Computed values

Task: estimate the HSE06 result for tetragonal Ca2CoCu2O2S2 in I4/mmm.
Answer: maximum local spin moment 0.925 μB

Task: estimate the r2SCAN result for tetragonal InMnRh2 in P4/mmm (uud spin arrangement).
Answer: maximum local spin moment 3.925 μB and energy relative to the ferromagnetically initialized state 10.51 meV per Mn atom

Q: What does rev-vdW-DF2 give for trigonal MoReS3Se in P3m1 (under 6 GPa pressure)?
A: The maximum local spin moment is 0.000 μB.

Q: What does HLE16 give for triclinic C2CuF6O6S2 in P-1?
A: The maximum local spin moment is 0.565 μB.

Q: What does HSE06 give for trigonal CrO6RbTe in P312 (under 10 GPa pressure)?
A: The maximum local spin moment is 1.157 μB.

Q: What does HSE06 give for tetragonal FeGe2 (iron digermanide) in P4/mmm (AFM, alternating (001) planes)?
A: The maximum local spin moment is 2.179 μB.
In experiments on FeGe2 (I4/mcm), the ordered moment is 1.2 μB (for Fe).

Task: estimate the r2SCAN result for trigonal CrCs2F6Li in P-3m1 (remark: doubtful: differences from other cells or methods may come from unequal k-meshes, smearings or other settings).
Answer: maximum local spin moment 2.384 μB

Q: What does PBEsol give for cubic Ni4O8SiSn in F-43m (parallel spin configuration)?
A: The maximum local spin moment is 1.538 μB.

Task: estimate the PBEsol result for tetragonal strontium nickel tungstate (+2% uniaxial deformation along [001]).
Answer: maximum local spin moment 1.565 μB, E_strain 2.412 meV/atom and applied uniaxial stress (σ > 0 for tension) 3.292 GPa
Experiment gives unstrained Sr2NiWO6 (tetragonal B-site ordered double perovskite, I4/m) an ordered moment of 1.9 μB (for Ni, 1.5 K, neutron powder diffraction).

Q: What does LDA give for β-O in R-3m (at 0.5 GPa)?
A: The maximum local spin moment is 0.625 μB.

Q: What does HSE06 give for orthorhombic AgFeSe4Sn in Imma (biaxially strained by +2% in the (001) plane)?
A: The maximum local spin moment is 1.393 μB.

Task: estimate the HSE06 result for orthorhombic CrHf2N5TiW in Imm2 (remark: doubtful).
Answer: maximum local spin moment 2.558 μB

Q: What does HSEsol give for trigonal Mo2S6Ti in P-31m (constrained to the Hf2TiS6 lattice)?
A: The maximum local spin moment is 0.388 μB.

Task: estimate the PBEsol result for BaMnZnF6 in P312.
Answer: maximum local spin moment 4.444 μB

Task: estimate the HSEsol result for trigonal BaO6RhS in P312 (under +2.25% shear between [0001] and [11-20]).
Answer: maximum local spin moment 0.633 μB

Task: estimate the r2SCAN result for spinel cobalt chromite in Fd-3m (remark: not the ground state).
Answer: maximum local spin moment 2.930 μB

Q: What does M06-SX give for hexagonal CsVCl3 (cesium vanadium trichloride) in P63/mmc ((0001) in-plane biaxial strain of +1.5%, no out-of-plane cell relaxation) (remark: doubtful: the run may have ended in a false, metastable or unconverged electronic or spin state)?
A: The maximum local spin moment is 2.285 μB.
Experiment gives unstrained CsVCl3 (CsNiCl3 type, P63/mmc) an ordered moment of 1.9 μB (single crystal, for V, extrapolated to 0 K).

Q: What does r2SCAN give for orthorhombic AsCrSe in Pca21 (parallel spin configuration)?
A: The maximum local spin moment is 3.167 μB.

Task: estimate the HLE17 result for trigonal BaF6Mn2 in P-31m.
Answer: maximum local spin moment 4.708 μB

Q: What does HSE06 give for FeNb2Se6 in C2/m?
A: The maximum local spin moment is 3.051 μB.

Task: estimate the LDA result for monoclinic CdMnTe2 in Cm (biaxially strained by -2% in the (001) plane).
Answer: maximum local spin moment 4.611 μB

Q: What does LAK give for tetragonal CeKO6Ru2 in P4/mmm (remark: doubtful)?
A: The maximum local spin moment is 1.192 μB.

Q: What does PBEsol give for rhombohedral GeNiO3 in R-3 (constrained to the NiTiO3 lattice)?
A: The maximum local spin moment is 1.534 μB.

Task: estimate the r2SCAN result for monoclinic CsSe2Ti in C2/c ((100) in-plane biaxial strain of -3%, no out-of-plane cell relaxation).
Answer: maximum local spin moment 0.874 μB, E_strain 11.04 meV/atom and ⟨σ∥⟩ (tension positive) -1.601 GPa

Q: What does HSE12s give for trigonal Ag2CrO2 in P-3m1 (parallel spin configuration)?
A: The maximum local spin moment is 2.863 μB.

Q: What does rev-vdW-DF2 give for trigonal S2Se2VZr in P-3m1 (under 3 GPa pressure)?
A: The maximum local spin moment is 0.947 μB.

Task: estimate the LDA+U result for tetragonal CrNa3O4 in I-42m.
Answer: maximum local spin moment 1.027 μB

Q: What does mBEEF give for rhombohedral FeBr3 (iron(III) bromide) in R-3 (under 1 GPa pressure)?
A: The maximum local spin moment is 3.896 μB.
Measurements on FeBr3 (R-3) at ambient pressure find an ordered moment of 4.9 μB (single crystal, for Fe, 4.8 K, single-crystal neutron diffraction).

Task: estimate the HSE06 result for ErAgS2 in I41md.
Answer: maximum local spin moment 2.955 μB

Q: What does LDA+U give for Cu2MnHfS4 in I-42m?
A: The maximum local spin moment is 4.481 μB.

Q: What does mBEEF give for orthorhombic Cr3Rh13 in Amm2 (under 16 GPa pressure) (remark: doubtful)?
A: The maximum local spin moment is 2.381 μB.

Task: estimate the HSE06 result for BaCu3O4 in Cmmm (-0.75% uniaxial strain along [100]) (remark: doubtful).
Answer: maximum local spin moment 0.647 μB